Calculated properties

Compound & Space group & Case & Functional & Calculated electronic band gap [eV] & observed \\
\hline
(110)-oriented CaB6 surface & Pm-3m & 5.9 Å thin film & rSCAN & 0.00 & bulk CaB6 (cubic hexaboride, Pm-3m): band gap = 1.15 eV (single crystal, ARPES combined with RIXS and x-ray absorption) \\
Ca2SnGe & - & thin (010)-oriented layer, thickness t ≈ 9 Å (ordered-cell indices), Li substitution at the outermost Ca sites & HSE06 & 0.00 & - \\
TiTaRu2 & Fm-3m & - & PBE & 0.00 & - \\
2H-SnS2 & P-3m1 & - & HSE06@PBE & 2.05 & band gap = 2.1 eV (n-type) \\
Ge5STe4 & Cm & - & PBEsol & 0.44 & - \\
SiSeS & - & 2D sheet & HSE06 & 4.04 & - \\
LiBO2 & P21/c & (010) surface, 4.4 Å film & HSE06@PBE & 7.07 & bulk LiBO2 (P21/c): optical gap = 7.56 eV (vacuum-UV transmission cutoff) \\
(11-20)-oriented Ga2AlPAs2 surface & P3m1 & 8.0 Å thin film & PBE0@PBE & 2.49 & - \\
AuAg9Bi2 & Cmmm & - & PBE & 0.00 & - \\
Ge & I4/mmm & (101) surface, 10.3 Å film, hydrogen-capped & HSEsol & 1.08 & - \\
MgCdSe2 & P3m1 & - & HSE06@PBE & 2.11 & - \\
Sc2AlGaO6 & R3 & - & r2SCAN0 & 7.33 & - \\